Benchmark for fluorite PrO2 (Fm-3m)

Lattice constant a
- experiment: 5.392 Å (fluorite, 298 K)
- experiment: 5.401 Å (fluorite or antifluorite type)
- experiment: 5.393 Å (CaF2 type)
- experiment: 5.393 Å (fluorite, powder, diffraction)
- calculated, GGA-PBEsol: 5.357 Å

Volume
- experiment: 13.08 Å³/atom (diffraction)
- calculated, GGA-PBEsol: 12.81 Å³/atom
- calculated, PBEsol+U: 13.41 Å³/atom
- calculated, PET-OMat-S (machine-learned potential): 15.6 Å³/atom
- calculated, r²SCAN: 13.17 Å³/atom

Band gap
- experiment: 2.0 eV (fluorite, powder, diffuse reflectance)
- calculated, PBEsol+U: 0.00 eV
- calculated, HSE03: 0.00 eV
- calculated, GGA-PBEsol: 0.00 eV
- calculated, r²SCAN: 0.00 eV
- calculated, LDA: 0.00 eV